First-principles data

Q: What does r²SCAN50+SOC give for SnSi3 in P2/m, monoclinic?
A: The cell volume per atom is 22.8 Å3/atom.

Task: estimate the DFT (r2SCAN) result for SrLaAu2Sn2 in C2/m, monoclinic (remark: doubtful: it relaxed to a cell whose proportions differ from the given one's by over 8%).
Answer: cell volume per atom 27.8 Å3/atom

Task: estimate the DFT (r2SCAN) result for RuIr3 in Fmmm, orthorhombic.
Answer: cell volume per atom 14.0 Å3/atom

Task: estimate the DFT (r2SCAN) result for Zr2N2S in P-3m1 (-1.6% uniaxial strain along [0001]).
Answer: cell volume per atom 14.5 Å3/atom
Experimentally, unstrained Zr2N2S (P-3m1) has a volume of 14.43 Å³/atom (diffraction).

Q: What does DFT-PBEsol give for SrPt5 in P6/mmm (+1.2% biaxial strain in the (10-10) plane)?
A: The cell volume per atom is 18.6 Å3/atom.
Experimentally, unstrained SrPt5 (P6/mmm) has a volume of 18.35 Å³/atom (diffraction).

Task: estimate the hybrid DFT (HSE06) result for Lu8Si5C in I-4, tetragonal.
Answer: cell volume per atom 21.5 Å3/atom

Task: estimate the DFT-PBEsol result for RbMgSb in P4/nmm, tetragonal.
Answer: cell volume per atom 33.3 Å3/atom

Task: estimate the EAM (force field) result for TiCu2Al in Fm-3m (+1.6% biaxial strain in the (001) plane).
Answer: cell volume per atom 14.5 Å3/atom
In the lab, unstrained TiCu2Al (Fm-3m) shows a volume of 13.66 Å³/atom (diffraction).

Q: What does OFR2 give for AuBiOSe in Cmme?
A: The cell volume per atom is 19.2 Å3/atom.

Q: What does mBEEF give for Co2NbSi2 in I4/mmm, tetragonal ((100) biaxial strain, ε = +2.4%)?
A: The cell volume per atom is 12.6 Å3/atom.

Q: What does DFT (r2SCAN) give for ZrTiN2 in C2/m, monoclinic?
A: The cell volume per atom is 10.8 Å3/atom.

Q: What does optB88-vdW give for Nb4W in R-3m, rhombohedral?
A: The cell volume per atom is 17.6 Å3/atom.

Task: estimate the DFT-PBEsol result for Mo3Pt2Cu3 in P-4m2, tetragonal.
Answer: cell volume per atom 13.9 Å3/atom

Task: estimate the DFT (LDA) result for hexagonal Sb2Te in P-3m1 (+0.8% uniaxial strain along [1-100]).
Answer: cell volume per atom 30.3 Å3/atom

Q: What does MS1 give for Sr2Ru4Si2AsP in Amm2, orthorhombic?
A: The cell volume per atom is 18.4 Å3/atom.

Task: estimate the BLYP+D3(BJ) result for Rb2NaInF6 in I4/m, tetragonal ((110) biaxial strain, ε = +3.6%).
Answer: cell volume per atom 17.7 Å3/atom